| Crystal | Symmetry | System | Method | Remark | Result | experiment |
|---|---|---|---|---|---|---|
| tetragonal lithium gallium nitride | I41/amd, No. 141 | - | HSE06@PBE | - | calculated band gap 2.7 eV | Li3GaN2 (Ia-3): optical gap 4.15 eV (optical absorbance) |
| PbSnSTe | R3m | +1.2% biaxial strain in the (0001) plane | WC | doubtful: the gap is so narrow that the bands may be crossed or inverted | calculated Eg (direct) 0.131 eV | - |
| ScLaBiFeO6 | R3 | +1.6% biaxial strain in the (0001) plane | GGA-PBEsol | doubtful | conduction-band effective mass 4.38 m_0 | - |
| cubic InMnF4 | P-43m, No. 215 | - | CHGNet 0.3.0 (machine-learned potential) | not the ground state; without LO-TO splitting | highest-frequency Γ mode without LO–TO splitting 479 cm-1 | - |
| epsilon-iron monosilicide | - | P = 8 GPa | GGA-PBE | without LO-TO splitting | highest-frequency Γ mode without LO–TO splitting 490 cm-1 | FeSi (cubic B20, P213) at ambient pressure: highest zone-centre phonon 454 cm⁻¹ (single crystal, 4 K, far-infrared reflectivity) |
| rhombohedral indium phosphide | R-3m, No. 166 | - | GGA-PBE | - | formation energy -0.1 eV per atom | InP (F-43m): formation enthalpy -88.7 kJ/mol, or -0.46 eV/atom (298 K) |
| cubic sodium hexafluorophosphate | Fm-3m, No. 225 | - | PBE0@PBE | - | calculated band gap 10.5 eV | - |
| BiSbS3 | - | free-standing 2D crystal, biaxial strain ε∥ = +1.6% | HSE06@PBE | doubtful | valence band maximum below the vacuum level 6.6 eV | - |
| trigonal VW2MoS8 | P3m1, No. 156 | - | GGA-PBE | - | calculated band gap 0.0 eV | - |
| monoclinic Rb6ClBr5 | C2/m, No. 12 | -0.5% (100) biaxial strain | r²SCAN | - | harmonic average of the effective mass of holes over crystal directions 1.239 m_0; strain-induced change in total energy 0.242 meV atom⁻¹; avg. in-plane stress (+ = tension) -0.189 GPa | - |
| β-TaNO | - | - | LDA | - | average volume per atom 10 A^3/atom | volume 10.66 Å³/atom (diffraction) |
| Cd6S3SeTe2 | P3m1 | -1.5% uniaxial strain along [11-20] | GGA-PBEsol | - | average volume per atom 28 A^3/atom | - |
| rhombohedral CSi3 | R3m, No. 160 | +2.4% (0001) biaxial strain | GGA-PBE | - | electronic density of states near the Fermi level (within about 0.2 eV) 0.159 states/eV per atom; average band velocity magnitude at EF 5.240 10⁵ m/s; avg. in-plane stress (+ = tension) 3.807 GPa | - |
| hexagonal ordered Ta0.5Nb0.5N | P-6, No. 174 | - | r²SCAN | doubtful | electronic density of states near the Fermi level (within about 0.4 eV) 0.117 states/eV per atom | - |
| trigonal Y2PTe2S | P-3m1, No. 164 | P = 8 GPa | GGA-PBE | - | average volume per atom 22 A^3/atom | - |
| Cd2BiBr | P-6m2 | on the lattice of Mn2BiBr | GGA-PBE | - | average distance from each atom to its closest neighbor 2.912 Å; Cd-site bond length averaged over the 7 nearest neighbours 2.964 Å | - |
| stishovite (silica) | P42/mnm, No. 136 | - | HSE06@PBE | - | calculated Eg (direct) 7.695 eV | optical gap 8.75 eV (single crystal, 290 K, optical absorption threshold) |
| orthorhombic Al3B5N8 | Imm2, No. 44 | P = 3 GPa | optB88-vdW | - | average volume per atom 9 A^3/atom | - |
| monoclinic Li6NbAsO8 | P2, No. 3 | under uniaxial strain of +1% in the [010] direction | vdW-DF-C09 | - | average volume per atom 9 A^3/atom | - |
| rhombohedral ordered AlP0.5As0.5 | R3m, No. 160 | - | GGA-PBE | - | average volume per atom 22 A^3/atom | - |
| hexagonal Ti3Co3Ge2Si | P-6, No. 174 | - | SCAN | - | calculated band gap 0.0 eV | - |
| monoclinic Ni3Cu4 | C2/m, No. 12 | +1.5% [010] uniaxial strain, lateral dimensions fixed | GGA-PBE | doubtful | electronic density of states near the Fermi level (within about 0.2 eV) 0.836 states/eV per atom; degree of spin polarisation around EF -25.50 % | - |
| 4H-SiC | P63mc | - | GGA-PBE | doubtful: it includes the strain energy of another functional's geometry | total-energy difference E − E_P3m1 -0.38 meV atom⁻¹ | - |
| SnSrHf2O6 | Amm2 | - | r²SCAN | - | average volume per atom 14 A^3/atom | - |